DFT results

| Formula | Symmetry | System | experiment | Theory | Result |
|---|---|---|---|---|---|
| Ga2STe2 | C2/m | under +3.6% shear between [001] and [010] | - | rev-vdW-DF2 | harmonic average of the effective mass of holes over crystal directions 0.356 mₑ; strain energy 0.882 meV atom⁻¹; shear stress 0.250 GPa |
| WMo2Ni2 | I4mm | uniaxial strain ∥ [001]: -0.8% | - | PBEsol | density of electronic states g(E) within roughly 0.2 eV on either side of the Fermi level 0.360 states/eV per atom; strain energy 1.117 meV atom⁻¹; uniaxial stress (tension positive) -3.274 GPa |
| CsCl-type NiHf | - | - | - | r2SCAN | incompressibility 162 GPa |
| In2Al2NAs3 | Amm2 | +2.25% shear strain between [100] and [001] | - | PET-OMat-S (machine-learned potential) | strain energy 1.533 meV atom⁻¹; shear stress 0.900 GPa |
| Zn4N | Pm-3m | - | - | r2SCAN+SOC | calculated energy gap 0.00 eV |
| Sc5Ga3 | P4/mmm | - | - | PBEsol | density of electronic states g(E) within roughly 0.2 eV on either side of the Fermi level 0.824 states/eV per atom |
| rock-salt zinc(II) oxide | Fm-3m | uniaxial strain ∥ [001]: -1.5% | unstrained ZnO (P63mc): volume 11.90 Å³/atom (293 K, diffraction) | PBEsol | volume per atom 9.7 Å³/atom |
| ZrW2TiC4 | C2/m | +2.4% biaxial strain in the (001) plane, other dimensions held | - | PET-OMAD-S (machine-learned potential) | strain energy 25.53 meV atom⁻¹; average of the two in-plane principal stresses (tension taken as positive) 15.08 GPa |
| TiNiCo2 | P4/mmm | at a pressure of 5 GPa | - | PBEsol+DMFT | maximum PM-phase persistent d-shell moment 0.341 Bohr magnetons; maximum short-time (τ = 0) d-shell moment 1.616 Bohr magnetons; m*/m_band 1.599 |
| KLiCd3O4 | Cm | - | - | r2SCAN | effective mass of electrons 0.27 mₑ |
| Ruddlesden-Popper Ba2ZrO4 | - | - | - | HSE06 | calculated direct band gap 4.817 eV; median photon energy hν for optical transitions 10.36 eV |
| MgAuCl3 | R-3 | - | - | MGGAC | effective mass of electrons 0.59 mₑ |